DFT results

Q: What does r2SCAN+rVV10 give for CdTe2 (space group Pnnm)?
A: The shear elastic modulus is 12 GPa and the elastic modulus (E) is 33 GPa.

Q: What does DFT (r2SCAN) give for Si4O7Te (space group P-3)?
A: The calculated smallest direct gap is 4.20 eV.

Q: What does r2SCAN+rVV10 give for CuAlTe2 (space group P21/c)?
A: The total magnetic moment per atom is 0.0 μB per atom.

Q: What does r2SCAN+rVV10 give for Li4Zn2GaAsS8 (space group C2)?
A: The crystal density is 2.92 g/cc, the energy above the lowest-energy combination of other phases is 36 meV atom⁻¹ and the cohesion energy is 3.50 eV atom⁻¹.

Q: What does DFT (r2SCAN) give for BiSc3Ti5O16 (space group C2/m) (remark: without LO-TO splitting)?
A: The highest-frequency Γ mode without LO–TO splitting is 827 cm^-1.

Q: What does r2SCAN+rVV10 give for Zn2Al4Cr6Te15 (space group P31m)?
A: The area-normalized exfoliation energy is 15.4 meV/Å^2.

Task: estimate the DFT (r2SCAN) result for omeiite (OsAs2) (elements: metals).
Answer: lowest antisite pair formation energy 6.16 eV

Q: What does r2SCAN+U give for AuCrO2 (space group R-3m)?
A: The maximum magnetic moment on an individual atom is 2.48 μ_B, the μ_0M_s is 0.00 T and the E(lowest non-FM order) − E(FM) is -4 meV per magnetic atom.

Q: What does DFT (r2SCAN) give for Sr3SbBO3 (space group P63/mmc)?
A: The crystal density is 4.35 g/cc, the energy above the lowest-energy combination of other phases is -56 meV atom⁻¹ and the cohesion energy is 5.42 eV atom⁻¹.

Task: estimate the DFT (r2SCAN) result for MnNi (space group I41/amd).
Answer: average volume per atom 12 Å3/atom
As measured, MnNi (P4/mmm) has a volume of 11.89 Å³/atom (diffraction).

Q: What does DFT (r2SCAN) give for CaMg(CO3)2 (space group P-4n2)?
A: The total magnetic moment per atom is 0.0 μB per atom.

Task: estimate the r2SCAN+U result for K2NiWO2(PO4)2 (space group P41212) (remark: the magnetic order is undecided).
Answer: maximum magnetic moment on an individual atom 1.73 μ_B, μ_0M_s 0.10 T and E(lowest non-FM order) − E(FM) 0.0 meV per magnetic atom

Q: What does hybrid DFT (HSE06) give for andalusite-type Al2GeO5?
A: The total magnetic moment per atom is 0.0 μB per atom.

Task: estimate the r2SCAN+rVV10 result for the (01-18) BiSbS3 surface (space group R3m).
Answer: γ_surf 0.3 J m-2

Task: estimate the hybrid DFT (HSE06) result for Ca7BeV4O12 (space group P3m1).
Answer: formation energy from the elements -2.7 eV atom⁻¹

Task: estimate the hybrid DFT (HSE06) result for Tl2In2SeS3 (space group C2/c).
Answer: calculated smallest direct gap 2.06 eV
In experiments on it, the smallest direct gap is 2.42 eV (layered, TlInS2 structural analog, 300 K, optical transmission and reflection).